KIO3 (R3c)
functional: DFT (r2SCAN)
non-SOC r2SCAN band gap: 3.32 eV
observed: KIO3 (P1): optical gap 4.02 eV (single crystal, 298 K, optical absorption edge)

(NO2)PF6 (Cmmm)
functional: DFT (r2SCAN)
non-SOC r2SCAN band gap: 3.76 eV

Ba3TeO4Br2 (Amm2)
functional: DFT (r2SCAN)
non-SOC r2SCAN band gap: 3.72 eV

CsNa₂I₃ (Immm, No. 71)
functional: DFT (r2SCAN)
non-SOC r2SCAN band gap: 4.25 eV

C₆H₆N₂O₈U (Pc, No. 7)
functional: DFT (r2SCAN)
non-SOC r2SCAN band gap: 2.35 eV

marcasite-type OsSb₂
functional: DFT (r2SCAN)
non-SOC r2SCAN band gap: 0.50 eV
observed: band gap 0.21 eV (powder, 298 K, diffuse reflectance)

Hf2ON2 (P1)
functional: DFT (r2SCAN)
non-SOC r2SCAN band gap: 2.32 eV

BiAlSCl₄ (I4̄, No. 82)
functional: DFT (r2SCAN)
non-SOC r2SCAN band gap: 3.25 eV

AgAlGeS₄ (I4̄, No. 82)
functional: DFT (r2SCAN)
non-SOC r2SCAN band gap: 2.59 eV

AgCNH2S2 (I-42d)
functional: DFT (r2SCAN)
non-SOC r2SCAN band gap: 2.18 eV

C₁₃H₁₆AgClN₂ (P1̄, No. 2)
functional: DFT (r2SCAN)
non-SOC r2SCAN band gap: 3.65 eV

RbTlSnI₄ (I4mm, No. 107)
functional: DFT (r2SCAN)
non-SOC r2SCAN band gap: 0.91 eV